DFT results

Measurements on KOsF6 (R-3) find a volume of 15.14 Å³/atom (diffraction). Calculations on KOsF6 (R-3) with DFT-r2SCAN yield a volume of 14.5 Å³ per atom.
With HSEsol, we obtain for CO2 (Pa-3) (at 1.5 GPa) an electron effective mass of 0.70 electron masses.
Calculations on trigonal Cd₂ZnTe₃ (P3m1, trigonal) with DFT-PBEsol yield a volume of 32.1 Å³ per atom.
In the lab, unstrained TiO2 (anatase, I41/amd) shows a band gap of 3.2 eV. With DFT-HSE06, we obtain for anatase titania (uniaxially strained by -1% along [100]) a calculated band gap of 3.77 eV.
With DFT-HSE06, we obtain for orthorhombic IrCr₂SbO₈ (Cmmm, orthorhombic) (uniaxial [001] strain of +1.5%, laterally clamped) (remark: doubtful) a largest spin moment on one atom of 2.810 μB.
As measured, unstrained GaSe (R3m) has a band gap of 2.0 eV. Calculations on γ-GaSe (R3m) (+0.5% uniaxial strain along [11-20]) with HLE17 yield a calculated band gap of 1.47 eV.
With PBEsol+U, we obtain for MnPt3O6 (Cmmm) (remark: not the ground state) a largest spin moment on one atom of 4.627 μB.
With DFT (LDA), we obtain for GaBiSe2Te (P3m1) a volume of 25.3 Å³ per atom.
Calculations on triclinic copper(II) metavanadate (CuV₂O₆) (P1̄, triclinic) (uniaxially strained by +2% along [001]) with PBEsol+U yield a magnetic moment of 0.11 μB per atom.
With DFT-PBEsol, we obtain for monoclinic Ni₃In₂Te₂ (C2/m, monoclinic) a density of states within about 0.2 eV of the Fermi level of 0.470 states/eV per atom.
Calculations on C10H6Al2F4N4 (C2/m) with HSE06+D3 yield a density of 1.652 g/cm³, a mean distance to the nearest neighbour of 1.284 Å, a lattice constant a of 11.27 Å, a lattice constant b of 9.633 Å, a lattice constant c of 5.839 Å and a β of the conventional cell of 98.15 °.
Calculations on monoclinic Ba₄Sn₂Bi₅ (P2/m, monoclinic) with DFT-PBEsol yield a density of states within about 0.4 eV of the Fermi level of 0.482 states/eV per atom.